Simulation summary

Q: What does PBEsol give for Yb2BiTe (space group R-3m)?
A: The incompressibility is 44 GPa.

Q: What does BEEF-vdW give for ZrPtZnIn (space group Imm2)?
A: The near-Fermi-level density of states (DOS, window half-width ≈ 0.4 eV) is 0.378 states/eV per atom.

Q: What does SevenNet-l3i5 (machine-learned potential) give for mercury selenide (space group #154) ([1-100] axis strained uniaxially by -2.25%) (remark: without LO-TO splitting)?
A: The highest-frequency Γ mode without LO–TO splitting is 216 cm⁻¹.
When unstrained HgSe (F-43m) is measured, the highest zone-centre phonon is 132 cm⁻¹ (far-infrared reflectivity).

Task: estimate the HSE06 result for CdZnS$_2$ (space group #115) ([001] axis strained uniaxially by +1.6%).
Answer: calculated lowest direct band-gap energy E$_{dir}$ 2.331 eV

Q: What does SOGGA give for Zr$_6$Zn$_4$InSn (space group #139)?
A: The near-Fermi-level density of states (DOS, window half-width ≈ 0.4 eV) is 0.732 states/eV per atom and the enthalpy of mixing ΔH$_{mix}$ from the P4/mmm end members Zr$_3$Zn$_2$In and Zr$_3$Zn$_2$Sn is -8.996 meV atom⁻¹.

Q: What does HSE06 give for BaAuIn$_3$ (space group #107) ((110)-plane biaxial strain: +2%, cell clamped out of plane)?
A: The softest optical mode frequency at q = 0 (negative if unstable) is 45.40 cm⁻¹.

Q: What does HSE06 give for YPdAs (space group #186)?
A: The elastic constant C$_{33}$ is 131.7 GPa, the elastic constant C$_{44}$ is 46.50 GPa, the polycrystalline Poisson's ratio ν (Hill average) is 0.316, the longitudinal wave speed c$_L$ in a polycrystal is 4.717 km s⁻¹, the aggregate shear-wave velocity V$_S$ is 2.446 km s⁻¹ and the Debye temperature from elastic constants is 301.4 K.

Q: What does r2SCAN+D3(BJ) give for Mg$_3$ZnSe$_4$ (space group #8)?
A: The formation energy from the elements is -1.3 eV per atom.